Computed values

crystal  symmetry  case  method  average volume per atom [A^3/atom]  experimental value
Mo3Ir  Pm-3n  -  PET-OMAD-S (machine-learned potential)  15  -
Se2SnSr  Cm  -  r2SCAN0  30  -
NbMoS3Se  P3m1  -0.75% uniaxial strain along [11-20]  r2SCAN+D3(BJ)  19  -
Cu4Ni  I4/m  -1.2% equibiaxial strain in (001)  PET-OMAD-S (machine-learned potential)  11  -
NiRhScZn  F-43m  -  HISS  14  -
FeSi-type AlPd  -  -  HSEsol  14  -
O3RaZr  Pm-3m  -  PBEsol  15  -
CSe2  Cmce  at 4.5 GPa  r2SCAN+D3(BJ)  22  -
AlGa3N2Sb2  Cm  -  PBEsol  20  -
B2 LuZn  Pm-3m  -  PBEsol  20  volume = 21.27 Å³/atom (diffraction)
AuCuSc2Te4  I-42m  -  r2SCAN  32  -
Hg4SSe3  Amm2  -  PET-OMat-S (machine-learned potential)  31  -
C2CsO2  C2/m  uniaxial [010] strain of +2.4%  r2SCAN  19  -
MgO6V2  C2/m  -  AM05  13  volume = 11.28 Å³/atom (diffraction)
Ag3S3SeV  R3m  -  r2SCAN  27  -
BrCl4IRb2Se  I4mm  +1.2% equibiaxial strain in (110)  PBEsol  31  -
BaSn2  P-3m1  -  GAM  39  volume = 34.65 Å³/atom (293 K, diffraction)
CdI2-type HfS2  -  -  r2SCAN+rVV10  22  -
Br4Cl2PbRbSb  C2  -  r2SCAN  39  -
HNaS  I4mm  -  PET-MAD-S 1.6 (machine-learned potential)  19  -
CuNiW2  Pmm2  -  PBEsol  13  -
Hf3P4V  P3m1  -  PET-OMat-S (machine-learned potential)  17  -
Y2Zr2Ir4AlGa  C222  -  MACE-MPA-0 (machine-learned potential)  20  -
Fr6SSeTe2  P3  -  r2SCAN  50  -